## SrGa2S4 in Fddd, on the r2SCAN structure
LC-ωPBE results
calculated least direct gap: 8.96 eV

## Heusler Co2FeGa
RPBE results
formation energy: -0.22 eV per atom
measured: formation enthalpy -103.2 kJ/mol, or -0.2674 eV/atom (powder, 298 K, high-temperature direct synthesis calorimetry)

## monoclinic Li2ZrO3 in C2/c
r²SCAN+D3 results
formation energy: -3.01 eV per atom
measured: formation enthalpy -1760.2 kJ/mol (298.15 K)

## MnP-type cobalt monophosphide
r2SCAN results
elastic constant C33: 328 GPa
elastic constant C44: 109 GPa
elastic constant C66: 121 GPa

## hafnium indium carbide MAX phase
HSE06+D3 results
Debye temperature: 397 K
measured: Debye temperature 330 K (211 MAX phase, calorimetric)

## CsCl-type cesium iodide
SCAN results
volume: 48.3 Å³ per atom
measured: volume 47.62 Å³/atom (diffraction)

## wurtzite-stannite Cu2MgSiS4, at the r2SCAN geometry
r²SCANh results
calculated least direct gap: 2.95 eV
measured: band gap 3.2 eV (orthorhombic)

## zircon-type LuVO4 in I41/amd
PBE0 results
calculated band gap: 5.36 eV
measured: band gap 3.8 eV (single crystal)

## In2Te3 (diindium tritelluride) in No. 44
HSEsol results
static dielectric constant: 12.3
measured: In2Te3 (α, F-43m): static permittivity 16

## monoclinic gallium(II) telluride
PBE+D3 results
static dielectric constant: 13.8
measured: static permittivity 10.6 (in the basal plane)

## 1:2 ordered perovskite barium magnesium tantalate
r²SCAN+rVV10 results
cohesive energy: 6.77 eV per atom

## cristobalite-type boron phosphate
r²SCAN0 results
remark: of the electrons alone, at long wavelengths
refractive index: 1.56
birefringence: 0.00499
measured: refractive index 1.597 (high-cristobalite type, at 589 nm, mean index), size of the birefringence 0.0052 (at 1014 nm)